When InAl2N3 (Cc) ((010) plane strained biaxially by +1.5%) is calculated with PBEsol, the longest N–neighbour distance in the first coordination sphere is 2.181 Å and the out-of-plane strain ε_⊥ for the (010) orientation is -1.034 %. When Ba2Ag2CTe (P-6m2) is calculated with PET-OMat-S (machine-learned potential) (remark: without LO-TO splitting), the top zone-centre optical mode is 180 cm⁻¹. When InAlO3 (P63/mmc) (in the LuAlO3 lattice) is calculated with HSE06@PBE, the theoretical E_g^dir is 4.050 eV. When ZrGeO4 (zirconium germanate) (P4/mmm) is calculated with LDA, the theoretical band gap is 0.00 eV. We ran PET-OMAD-S+D3(BJ) (machine-learned potential) on BiSbSeTe2 (C2/m) (+1.6% biaxial strain in (100), no Poisson relaxation) and found that its strain energy is 4.256 meV atom⁻¹ and its average in-plane stress (tensile positive) is 1.440 GPa. In experiments on Sn (I41/amd), the Debye temperature is 200 K (compiled low-temperature limit). We ran SevenNet-0 (machine-learned potential) on hexagonal close-packed tin and found that its Θ_D (elastic) is 73.74 K. We ran rigid-ion Morse (force field) on BaSrTi2O6 (BST50) (Imm2) (under uniaxial strain of +1.2% in the [100] direction) (remark: doubtful) and found that its strain energy is 1.287 meV atom⁻¹ and its axial stress under uniaxial loading (tensile positive) is 2.772 GPa. When Bi2Cr4O9 (Pbam) is calculated with PBE+U, the atomic volume is 13.8 Å^3/atom. When InAlS3 (R3c) is calculated with PBE, the atomic volume is 19.9 Å^3/atom. When Li2NbBiO6 (R3) is calculated with HSE06@PBE, the theoretical band gap is 2.94 eV. When HfO2 (cubic, Fm-3m) at ambient pressure is measured, the density is 10.43 g/cm³. When HfO2 (fluorite, Fm-3m) at ambient pressure is measured, a = 5.115 Å. We ran PBE on c-hafnium oxide (under 6 GPa) and found that its lattice constant a is 5.058 Å, its theoretical density is 10.80 g/cm³, its mean nearest-neighbour (NN) spacing is 2.190 Å and its Hf-site bond length averaged over the 8 nearest neighbours is 2.190 Å. We ran PBE on LiBiHf2O6 (C2/m) ((001) plane strained biaxially by -1.6%) and found that its lattice constant a is 10.49 Å, its lattice parameter b is 5.618 Å, its length of lattice vector c is 5.528 Å, its theoretical density is 7.321 g/cm³, its mean nearest-neighbour (NN) spacing is 2.025 Å and its shortest bond length from Hf to its first coordination sphere is 1.890 Å. We ran PBE0@PBE on PbCaZr2O6 (P4/mmm) and found that its theoretical E_g^dir is 4.933 eV. We ran GFN1-xTB (tight binding) on SnGe3 (P3m1) (under uniaxial strain of +2.4% in the [0001] direction) and found that its strain energy is 3.848 meV atom⁻¹ and its axial stress under uniaxial loading (tensile positive) is 1.759 GPa. When HfMoN2 (P-6) is calculated with PBEsol, the atomic volume is 11.4 Å^3/atom. When Sc5N4P (I4/m) ((001) plane strained biaxially by +0.75%) is calculated with PBE, the out-of-plane strain ε_⊥ for the (001) orientation is -0.382 %.